{"formula": "Hf2 O8 Si1 Sn1", "sg": "Pmmm, orthorhombic", "xc": "GGA-PBEsol", "formation energy [eV/atom]": -2.80}
{"formula": "Cd1 S1 Se1 Zn1", "sg": "P3m1, trigonal", "case": "+2.4% uniaxial strain along [0001]", "xc": "GGA-PBEsol", "remark": "without LO-TO splitting", "highest zone-center phonon [cm-1]": 269}
{"formula": "Sb2 Se3 Y4", "sg": "P4̄3m, cubic", "xc": "GGA-PBE", "volume [Å³/atom]": 36.6}
{"formula": "As1 Ga4 P3", "sg": "Amm2, orthorhombic", "xc": "GGA-PBEsol", "electron effective mass [m_e]": 0.08}
{"formula": "ringwoodite (Mg₂SiO₄)", "case": "-2.4% uniaxial strain along [110]", "xc": "mBJ", "electron effective mass [m_e]": 0.45}
{"formula": "HfZrMo2C4", "sg": "C2/m", "xc": "GGA-PBEsol", "volume [Å³/atom]": 11.2}
{"formula": "O4 Ru1 Sr2", "sg": "Fmmm, orthorhombic", "xc": "GGA-PBEsol", "remark": "doubtful: it relaxed to a cell whose proportions differ from the given one's by over 8%", "density of states within about 0.4 eV of the Fermi level [states/eV per atom]": 0.459}
{"formula": "Ba5Fe2V3O14", "sg": "P-3m1", "xc": "PBE+U", "magnetic moment [μB/atom]": 0.38}
{"formula": "Ge1 I3 Rb1", "sg": "Pm3̄m, cubic", "case": "at 2 GPa", "xc": "LDA (VWN)", "calculated smallest direct gap [eV]": 0.252}
{"formula": "Se4 Sn1 V1", "case": "two-dimensional (2D) nanosheet", "xc": "GGA-PBE", "remark": "doubtful: it includes the strain energy of another functional's geometry", "formation energy [eV/atom]": -0.44}
{"formula": "Hf1 N2 W1", "sg": "C2/m, monoclinic", "xc": "AM05", "volume [Å³/atom]": 10.7}
{"formula": "Cu2WS4", "case": "sheet, +1% uniaxial strain in its plane, at right angles to a shortest lattice vector", "xc": "PW91+U", "electron affinity [eV]": 4.24}
{"formula": "C2 Mo3 V1", "sg": "Pc, monoclinic", "xc": "PET-OMAD-S (machine-learned potential)", "lowest optical phonon at the zone centre (negative if imaginary) [cm⁻¹]": 141.5}
{"formula": "orthorhombic MgSiN2", "sg": "Pna21", "experimental value": "density 3.12 g/cm³ (X-ray density, X-ray powder diffraction), a = 5.272, b = 6.473, c = 4.986 Å (300 K, time-of-flight neutron powder diffraction, on the paper's own axes)", "xc": "GGA-PBEsol", "density [g/cm³]": 3.132, "mean distance to the nearest neighbour [Å]": 1.827, "lattice constant a [Å]": 5.276, "lattice constant b [Å]": 6.472, "lattice constant c [Å]": 4.994, "mean distance from the Mg site to its 4 nearest neighbours [Å]": 2.093}
{"formula": "Al1 O4 Ta1", "sg": "Cmmm, orthorhombic", "experimental value": "Al1 O4 Ta1 (C2/m): volume 11.73 Å³/atom (diffraction)", "xc": "GGA-PBE", "volume [Å³/atom]": 10.6}
{"formula": "Cd1 Ga4 Mg1 O8", "sg": "F4̄3m, cubic", "case": "+1% biaxial strain in the (001) plane", "xc": "LDA", "volume [Å³/atom]": 10.9}